First-principles data

At the r2SCAN level, the (11-20) facet of ferroelectric LiO$_3$Ta (film thickness 5.2 Å) shows an electron affinity χ of 2.35 eV.
According to WC, the (0001) surface of GaAlO3 [R-3] (4.5 Å film) has an electron affinity χ of 3.19 eV.
At the HSE06@PBE level, the (100) facet of beta-Ga$_2$O$_3$ [C2/m, No. 12] (film thickness 12.1 Å) shows an electron affinity χ of 4.74 eV. When it is measured, the electron affinity is 4 eV (single crystal, (100) face, photoemission spectroscopy).
According to PBE, a 2D sheet of O$_2$W [P6$_3$/mmc, No. 194] (4-layer stack) has an electron affinity χ of 5.08 eV.
At the HSE06@PBE level, the (010) facet of GeN$_4$Si$_2$ [P2$_1$/m, No. 11] (film thickness 5.9 Å) shows an electron affinity χ of 4.09 eV.
According to PBE0@PBE, a 2D sheet of HfSe$_6$Sn$_2$ [C2/m, No. 12] (1 ML) has an electron affinity χ of 5.01 eV.
At the r2SCAN+D4 level, a 2D sheet of S$_3$Sb$_4$Se$_3$ [Pmc2$_1$, No. 26] (2-layer stack) (remark: doubtful) shows an electron affinity χ of 4.20 eV.
At the r2SCAN+rVV10 level, the (100) surface of TiGeO4 [Cmmm] (6.4 Å film) shows an electron affinity χ of 4.91 eV.
At the PBEsol level, the (11-20) facet of Al$_2$NP [R3m, No. 160] (film thickness 5.2 Å) shows an electron affinity χ of 4.44 eV.
At the PBE+D3(BJ) level, the (11-20) facet of SeTeZn$_2$ [P3m1, No. 156] (film thickness 8.4 Å) shows an electron affinity χ of 3.69 eV.
According to HSE06, a 2D sheet of Br$_4$MoP$_4$W$_3$ (remark: doubtful) has an electron affinity χ of 2.75 eV.
According to PBE, the (11-20) facet of wurtzite GaSb [P6$_3$mc, No. 186] (film thickness 10.8 Å) has an electron affinity χ of 3.60 eV. Experiment gives GaSb (cubic, F-43m) an electron affinity of 4.06 eV (300 K).